Calculated properties

Crystal & Space group & System & lab value & Functional & Remark & Computed electronic band gap [eV] \\
\hline
trigonal Ba$_{3}$Nb$_{2}$ZrO$_{9}$ & P$\bar{3}$m1, #164 & - & - & DFT-PBEsol & - & 0.00 \\
monoclinic KNaMnCl$_{6}$ & C2, #5 & up-up-down spin configuration & - & PBE0 & doubtful: differences from other cells or methods may come from unequal k-meshes, smearings or other settings & 3.19 \\
tetragonal USbBi & P4/nmm, #129 & - & - & HISS & - & 0.00 \\
hexagonal NaScTe$_{2}$ & P6$_{3}$/mmc, #194 & - & NaScTe2 (R-3m): band gap 1.2 eV (powder, optical absorption) & RS-DDH & - & 1.17 \\
trigonal silicon(IV) selenide & P$\bar{3}$m1, #164 & at the lattice parameters of SiS$_{2}$ & unstrained SiSe2 (phase not stated): band gap 2.4 eV & HSE06+D3(BJ) & - & 0.64 \\
tetragonal lanthanum oxide bromide & P4/nmm, #129 & - & optical gap 5.35 eV (powder, diffuse reflectance edge) & M05 & - & 6.45 \\
tetragonal Ni$_{5}$PbGe & P4/mmm, #123 & at the lattice parameters of Pt$_{5}$PbGe & - & hybrid DFT (HSE06) & - & 0.00 \\
triclinic Fe$_{3}$AlInSi$_{3}$ & P$\bar{1}$, #2 & biaxial ε$_{∥}$ = +2%, (001) plane & - & evGW0@r2SCAN & doubtful & 0.78 \\
In3NAsSb & Cm & Cm order with 33% unlike pairs & - & hybrid DFT (HSE06) & - & 0.00 \\
monoclinic Pb$_{2}$Cd$_{4}$Se$_{3}$Te$_{3}$ & Cm, #8 & at p = 1.5 GPa & - & B3PW91 & - & 1.84 \\
trigonal Ga$_{3}$AlTeSe$_{3}$ & P3m1, #156 & at p = 4 GPa & - & r2SCANh & - & 1.18 \\
trigonal Al$_{6}$NP$_{4}$As & P3m1, #156 & - & - & rSCAN & - & 0.69 \\
orthorhombic LiHg$_{2}$TlTe$_{4}$ & Ama2, #40 & - & - & hybrid DFT (HSE06) & - & 0.48 \\
trigonal NaLuTe$_{2}$ & P3m1, #156 & ordered, space group P3m1, 25% unlike pairs & - & hybrid DFT (HSE06) & - & 0.00 \\
hexagonal Y$_{3}$NiZn$_{2}$Al$_{3}$ & P$\bar{6}$2m, #189 & -1% uniaxial deformation along [0001] & - & hybrid DFT (HSE06) & - & 0.00 \\
tetragonal Li$_{3}$MgW$_{2}$Pd$_{18}$ & I4mm, #107 & - & - & hybrid DFT (HSE06) & - & 0.00 \\
β′-TiCu$_{4}$ & - & biaxial ε$_{∥}$ = +1.5%, (001) plane & - & DFT (r2SCAN) & - & 0.00 \\
tetragonal MgCdS$_{2}$ & P4/mmm, #123 & at p = 6 GPa & - & hybrid DFT (HSE06) & - & 1.20 \\
tetragonal MnAu$_{4}$Mg$_{3}$ & I4/mmm, #139 & biaxial ε$_{∥}$ = +1.5%, (001) plane & - & DFT (r2SCAN) & - & 0.00 \\
Sr2Zn4GeSi3 & P-4m2 & -1% biaxial strain in the (001) plane & - & WC & - & 0.00 \\
trigonal Sn$_{9}$C$_{7}$ & P3m1, #156 & - & - & TM & - & 0.00 \\
SnWS4 & P-4m2 & on the lattice of TiSnS4 & - & DFT-PBEsol & - & 0.00 \\
VCuO2 & P63/mmc & - & - & AM05 & - & 0.00 \\
Pb3CGe2 & P-4m2 & - & - & hybrid DFT (HSE06) & - & 0.00 \\
triclinic C$_{8}$H$_{6}$I$_{4}$ & P$\bar{1}$, #2 & at p = 6 GPa & - & HSE06+D3(BJ) & - & 2.64 \\
triclinic C$_{4}$H$_{8}$N$_{3}$O$_{4}$As & P1, #1 & at p = 2 GPa & - & rVV10 & - & 3.24 \\
InAl7As7P & Cm & - & - & evGW0@r2SCAN & - & 1.92 \\
triclinic Pb$_{4}$H$_{6}$Cl$_{10}$Si$_{4}$ & P$\bar{1}$, #2 & at p = 3 GPa & - & HSE06+D3(BJ) & - & 2.40 \\
monoclinic HfNbCoSi$_{2}$ & C2/m, #12 & - & - & DFT-PBEsol & - & 0.00 \\
monoclinic AuGe$_{4}$CdSb$_{4}$ & P2, #3 & at p = 3 GPa & - & DFT (LDA) & - & 0.00 \\
monoclinic lead tetragermanate & C2, #5 & +3.6% uniaxial deformation along [100] & - & evGW0@PBEsol & doubtful: the k-points may have missed a band edge, or a crossing of bands & 5.36 \\
trigonal PtTa$_{2}$S$_{2}$Se$_{4}$ & P3m1, #156 & - & - & HSE06+D3(BJ) & - & 0.00 \\